Computed values

* Hf2ZrS3Se3 in P3m1, at 2 GPa: HSE06+D3 computed smallest direct gap 1.675 eV
* Zn₅HgMg₂Se₈ in P3m1, +1.5% [11-20] uniaxial strain: r²SCAN (remark: without LO-TO splitting) highest zone-center phonon frequency 335 cm-1
* Zn₂SrO₃ in Immm: r²SCAN formation energy -2.06 eV/atom
* BaCaOSe in P63mc: SevenNet-0 (machine-learned potential) formation energy -2.31 eV/atom
* wurtzite magnesium selenide in P6₃mc, +2% biaxial strain in (0001), no Poisson relaxation: r²SCAN mean distance to the nearest neighbour 2.606 Å, shortest distance from Se to its first shell of neighbours 2.606 Å, longest distance from Se to its first shell of neighbours 2.612 Å
* SnAg₂MgS₄ in P-42m: GGA-PBEsol hole mass (harmonic mean over directions) 0.283 m_e, shear modulus (Hill average) 15.61 GPa, Young's modulus (Hill average) 43.17 GPa, elastic constant C11 72.90 GPa, elastic constant C12 55.83 GPa
* Sn₃Sc₂LuO₆ in C2/m: HSE06 volume 15.4 Å³/atom
* InBrI₂ in Cm: r2SCAN+D3(BJ) computed band gap 2.14 eV
* RhAgCs₂Cl₆ in P-3m1: optB88-vdW (remark: without LO-TO splitting) highest zone-center phonon frequency 292 cm-1
* ZnAg₅ in P-6m2: GGA-PBEsol resistivity times mean free path, ρλ (along c) 9.509 10⁻¹⁶ Ω m²
* indium(III) sulfide (In₂S₃) in R-3c, -2% biaxial strain parallel to (11-20): MACE-MPA-0 (machine-learned potential) (remark: without LO-TO splitting) highest zone-center phonon frequency 325 cm-1; vs expt.: unstrained In2S3 (beta, I41/amd): highest zone-centre phonon = 368 cm⁻¹ (300 K, Raman)
* TaV2N3 in P31m: PET-OMAD-S (machine-learned potential) (remark: without LO-TO splitting) highest zone-center phonon frequency 608 cm-1